Computed values

Formula  Space group  Method  Cell volume per atom [Å³ per atom]  experiment
Sn4Mn4Y3  Immm  r²SCAN  22.7  -
Sr4P2ClBr  P2/m  HSE  31.2  -
Lu2O3  R-3c  MACE-MPA-0 (machine-learned potential)  13.6  Lu2O3 (I213): volume 13.94 Å³/atom (diffraction)
Li2TeS3  P21/c  GGA-PBEsol  19.4  -